Task: estimate the DFT (PBE) result for rhombohedral LiBiO3 (R-3c, no. 167).
Answer: conduction-band effective mass 0.47 m₀

Task: estimate the r2SCAN meta-GGA result for monoclinic HfTiSe2Te2 (P2/m, no. 10) (remark: doubtful).
Answer: density of states within about 0.2 eV of the Fermi energy 0.196 states/eV per atom

When SiO2 (P42/mnm) is measured, the optical gap is 8.75 eV (single crystal, 290 K, optical absorption threshold).
Task: estimate the DFT (PBE) result for low cristobalite (SiO2).
Answer: calculated minimum direct band gap 5.538 eV

In experiments on unstrained In2Si2O7 (C2/m), the volume is 11.89 Å³/atom (300 K, diffraction).
Q: What does PBE+D3 give for monoclinic In2Si2O7 (C2/m, no. 12) (uniaxial strain ∥ [100]: -2.4%)?
A: The mean atomic volume is 12.2 Å³ per atom.

Task: estimate the DFT (PBEsol) result for rhombohedral NaCrSe2 (R-3m, no. 166) (uniaxial strain ∥ [1-100]: -0.75%) (remark: doubtful).
Answer: hole eff. mass (directional harmonic avg.) 3.313 m₀

Q: What does SevenNet-0 (machine-learned potential) give for monoclinic ScCu2InO4 (C2/m, no. 12) ((100) in-plane biaxial strain of +3.6%)?
A: The elastic strain energy is 19.92 meV/atom and the mean in-plane stress σ_∥ (positive = tensile) is 6.182 GPa.

Task: estimate the DFT (PBE) result for 24R-SiC (uniaxial strain ∥ [1-100]: +2.4%).
Answer: elastic strain energy 8.355 meV/atom and stress along the uniaxial loading direction (positive for tension) 10.62 GPa

Task: estimate the DFT (PBEsol) result for monoclinic GeSn2N4 (Pm, no. 6).
Answer: mean bond length between the Sn site and its 4 nearest neighbours 2.036 Å